{"compound": "pyrite-type PtSb2", "space_group": "Pa-3", "expt.": "volume 22.28 Å³/atom (diffraction)", "method": "r2SCAN meta-GGA", "volume [Å^3/atom]": 22.9}
{"compound": "nisbite (NiSb2)", "expt.": "volume 20.95 Å³/atom (diffraction)", "method": "CHGNet 0.3.0 (machine-learned potential)", "volume [Å^3/atom]": 21.6}
{"compound": "Ca2ZrTiO6", "space_group": "Fm-3m", "method": "DFT (PBEsol)", "volume [Å^3/atom]": 12.5}
{"compound": "TaN", "space_group": "P-62m", "system": "+1.5% biaxial strain in the (0001) plane", "expt.": "unstrained TaN (P-62m): volume 11.34 Å³/atom (diffraction)", "method": "PET-OMAD-S (machine-learned potential)", "volume [Å^3/atom]": 11.5}
{"compound": "AlN", "system": "-0.8% uniaxial strain along [0001]", "expt.": "unstrained AlN (P63mc): volume 10.43 Å³/atom (diffraction)", "method": "PET-OMat-S (machine-learned potential)", "volume [Å^3/atom]": 10.6}
{"compound": "Ag2CuGe", "space_group": "P3m1", "system": "at 5 GPa", "method": "r2SCAN meta-GGA", "volume [Å^3/atom]": 15.3}
{"compound": "HfSiCSn", "space_group": "P3m1", "method": "DFT (PBE)", "volume [Å^3/atom]": 19.2}
{"compound": "alpha-quartz SiO2", "space_group": "P3221", "system": "+2.25% uniaxial strain along [0001]", "expt.": "unstrained SiO2 (P3221): volume 13.03 Å³/atom (diffraction)", "method": "MACE-MPA-0 (machine-learned potential)", "volume [Å^3/atom]": 13.6}